First-principles data

formula; space group; system; theory; result; experiment
Pr2Zr2O5S2; I4/mmm; +3% biaxial strain in the (001) plane, other dimensions held; DFT-PBEsol; net magnetic moment μ 0.36 Bohr magnetons per atom; -
CsO3Cl; #160; -; SCAN; atomic volume 19.0 Å3/atom; volume = 19.67 Å³/atom (298 K, diffraction)